First-principles data

- CdMg₃Te₄ [Pmm2, orthorhombic]: HSE03 calculated energy gap 2.5 eV [lab value: CdMg3Te4 (alloy, F-43m): band gap 2.8 eV (film)]
- Cd₂InBiO₆ [R3, rhombohedral]: r2SCAN0 calculated energy gap 2.4 eV
- Ba2PbMnO6 [P-3m1], spins parallel: DFT (PBEsol) calculated energy gap 0.6 eV
- Anh-B (Mg₁₄Si₅O₂₄): HSE06 hybrid DFT calculated energy gap 6.8 eV
- Mg₂ZnO₃ [I4/mmm, tetragonal], +1% biaxial strain in the (100) plane: vdW-DF-cx calculated energy gap 2.4 eV
- InAlAs₂ [P3m1, trigonal]: HSE06 hybrid DFT calculated energy gap 1.2 eV
- SrCaAl₂O₅ [Cm, monoclinic]: HSE06 hybrid DFT calculated energy gap 4.9 eV
- C2H6Hg [P21/c]: DD-RSH-CAM calculated energy gap 6.9 eV
- triclinic disilver dimolybdate: GW (G0W0 from r2SCAN) calculated energy gap 3.6 eV [lab value: band gap 2.63 eV (diffuse reflectance)]
- Sc₂Cu₂Al₂InSn [Cmmm, orthorhombic], +0.75% biaxial strain in the (100) plane: HSE06 hybrid DFT calculated energy gap 0.0 eV
- Cd₃PbSeTe₃ [P3m1, trigonal], on the lattice of Cd3HgSeTe3: MVS calculated energy gap 1.3 eV
- CaZnSiGeN4 [I-4], -1% biaxial strain in the (001) plane: DFT (PBEsol) calculated energy gap 2.3 eV
- Cu₄Ag₂PdIn₃Sn₂ [Pm, monoclinic], +2% uniaxial strain along [001]: HSE12s calculated energy gap 0.0 eV
- MnPd₈ [I4/mmm, tetragonal], -1.5% biaxial strain in the (110) plane, other dimensions held: HSE06 hybrid DFT calculated energy gap 0.0 eV
- SnSSe, isolated sheet: GLLB-SC calculated energy gap 1.9 eV
- karrooite (MgTi2O5) [Cmcm], +1.6% biaxial strain in the (010) plane, other dimensions held: GFN1-xTB (tight binding) calculated energy gap 1.8 eV [lab value: unstrained MgTi2O5 (pseudobrookite, Cmcm): band gap 3.4 eV]